Q: What does SCAN+rVV10 give for ordered CrSCl0.5I0.5 in Pmm2, orthorhombic (remark: doubtful: it includes the strain energy of another functional's geometry)?
A: The heat of formation is -1.14 eV atom⁻¹.

Task: estimate the GAM result for C2N2Nb3V in P3m1, trigonal.
Answer: calculated VBM–CBM gap 0.00 eV

Experimentally, HfRh (Pm-3m) has a volume of 16.80 Å³/atom (diffraction).
Q: What does PET-OMAD-S (machine-learned potential) give for HfRh in Pmma (remark: doubtful: it relaxed to a cell whose proportions differ from the given one's by over 8%)?
A: The volume is 16.9 Å³/atom.

Task: estimate the r2SCAN+D3(BJ) result for HfSe8TaTiZr in Cm, monoclinic.
Answer: volume 23.6 Å³/atom

Q: What does PBEsol+DMFT give for Ti2Pt2InSb in I-42d (+1.2% biaxial strain in the (001) plane)?
A: The maximum long-time d-shell magnetic moment in the paramagnetic phase is 0.000 Bohr magnetons and the largest instantaneous d-shell moment m_inst is 1.600 Bohr magnetons.

Q: What does optPBE-vdW give for SnGe11Si2 in R3m (remark: doubtful: it includes the strain energy of another functional's geometry)?
A: The heat of formation is 0.05 eV atom⁻¹.

Task: estimate the HISS result for F6KSb in R-3, rhombohedral.
Answer: min. optical phonon freq. at Γ (imag. as negative) 49.38 cm^-1

Q: What does PBEsol give for As2Mo2P in Imm2, orthorhombic (Imm2 ordering, 10% unlike pairs)?
A: The calculated VBM–CBM gap is 0.00 eV.

Task: estimate the HSE06 result for Fe2Ni3Pd3 in Pmmm, orthorhombic.
Answer: magnetic moment 1.32 μ_B/atom

Q: What does N12 give for BaCu2S4Ti in I222, orthorhombic (P = 4.5 GPa)?
A: The m_h* (harmonic average over directions) is 0.330 m_0.

Q: What does PBEsol give for Li2O6SSi in R3, rhombohedral?
A: The elastic stiffness c13 is 12.19 GPa, the elastic stiffness c33 is 139.5 GPa, the elastic stiffness c44 is 25.19 GPa and the ν (Hill average) is 0.255.

Q: What does PBEsol give for Al3Ga2P8Sc3 in Cmm2, orthorhombic (under biaxial strain of -0.8% in the (001) plane)?
A: The electron band mass is 0.34 m_0.